Simulation summary

formula, symmetry, system, functional, remark, result, measured
WSBr4, P-1, -, rev-vdW-DF2, doubtful, hole mass (harmonic mean over directions) 1.542 m_e, -
post-perovskite MgGeO3, Cmcm, +1% equibiaxial strain in (001), r2SCAN, -, volume 9 Å³ per atom, "unstrained MgGeO3 (C2/c): volume = 10.88 Å³/atom (293 K, diffraction)"